Computed values

Q: What does DFT-r2SCAN give for Ba2Sc2O5 in P4/mbm?
A: The shear modulus is 53 GPa and the Young's modulus (Y) is 137 GPa.

Task: estimate the DFT-r2SCAN result for As4 Cs1 Ir1 Ru3 Sr1 in Pmm2, orthorhombic.
Answer: shear modulus 30 GPa and Young's modulus (Y) 78 GPa

Q: What does DFT-r2SCAN give for Ni1 S8 W4 in P-3m1, trigonal?
A: The shear modulus is 37 GPa and the Young's modulus (Y) is 90 GPa.

Q: What does DFT-r2SCAN give for Li<sub>5</sub>AlO<sub>4</sub> (pentalithium aluminate) in Pbca, orthorhombic?
A: The shear modulus is 59 GPa and the Young's modulus (Y) is 146 GPa.

Q: What does DFT-r2SCAN give for LiSr5GdMg5O12 in P21/m?
A: The shear modulus is 67 GPa and the Young's modulus (Y) is 168 GPa.

Task: estimate the DFT-r2SCAN result for B3 Co3 Ga2 in Cmcm, orthorhombic.
Answer: shear modulus 89 GPa and Young's modulus (Y) 229 GPa

Q: What does DFT-r2SCAN give for N6 Ti5 in C2/m, monoclinic?
A: The shear modulus is 185 GPa and the Young's modulus (Y) is 446 GPa.

Q: What does DFT-r2SCAN give for Al1 Cu2 Pt4 Zn1 in P4/mmm, tetragonal?
A: The shear modulus is 71 GPa and the Young's modulus (Y) is 192 GPa.

Experimentally, SnTe (Fm-3m) has a shear modulus of 20.8 GPa (isotropic average of measured elastic constants) and a Young's modulus of 51.2 GPa (ultrasonic pulse echo).
Q: What does r²SCAN+rVV10 give for SnTe (tin telluride) in I4/m, tetragonal?
A: The shear modulus is 15 GPa and the Young's modulus (Y) is 39 GPa.

Task: estimate the DFT-r2SCAN result for Ru15 Te1 Ti16 in Fm-3m, cubic.
Answer: shear modulus 98 GPa and Young's modulus (Y) 255 GPa

Q: What does r²SCAN+rVV10 give for ordered LiIn<sub>0.5</sub>Ga<sub>0.5</sub>SiTeSe<sub>3</sub> in P1, triclinic?
A: The shear modulus is 17 GPa and the Young's modulus (Y) is 43 GPa.

Q: What does DFT-r2SCAN give for O4 Tl4 Zr1 in P-1, triclinic?
A: The shear modulus is 8 GPa and the Young's modulus (Y) is 23 GPa.